Computed values

RbLi3I4 (Pm-3m) was studied in PET-OMAD-S (machine-learned potential), where its Hill shear modulus equals 8.88 GPa, its VRH Young's modulus equals 22.84 GPa, its maximum phonon frequency at Γ (simulation cell) equals 161.2 1/cm, its Poisson's ratio (Voigt–Reuss–Hill average) equals 0.286, its polycrystalline longitudinal sound velocity equals 2.811 km/s and its v$_t$ (polycrystal) equals 1.539 km/s. cubic barium difluoride was studied in LDA, where its Hill shear modulus equals 27.57 GPa, its VRH Young's modulus equals 73.44 GPa, its elastic stiffness c11 equals 107.0 GPa, its elastic stiffness c12 equals 55.89 GPa and its elastic stiffness c44 equals 28.99 GPa. Experiment gives it a shear modulus of 25.1 GPa (fluorite), a Young's modulus of 65 GPa (cubic, polycrystal, 293 K), a C11 of 91.99 GPa (single crystal, 298 K), a C12 of 40 GPa (CaF2 type, single crystal, 298 K) and a C44 of 25.7 GPa (single crystal, 298 K). Within GGA-PBEsol, wurtzite zinc monosulfide (P6$_3$mc) is found to have a Hill shear modulus of 33.78 GPa, a VRH Young's modulus of 88.65 GPa, an elastic stiffness c11 of 126.4 GPa, an elastic stiffness c12 of 59.89 GPa and an elastic stiffness c13 of 46.74 GPa. As measured, it has a shear modulus of 33.3 GPa (single crystal), a Young's modulus of 87.3 GPa (single crystal), a C11 of 122 GPa (single crystal, ultrasonic), a C12 of 66.3 GPa and a C13 of 50.9 GPa. Within PET-OMat-S (machine-learned potential), TaSbS$_2$ (P$\bar{6}$m2) is found to have a Hill shear modulus of 26.47 GPa, a VRH Young's modulus of 72.05 GPa, an elastic stiffness c11 of 151.9 GPa, an elastic stiffness c12 of 79.72 GPa, an elastic stiffness c13 of 30.47 GPa and an elastic stiffness c33 of 191.3 GPa.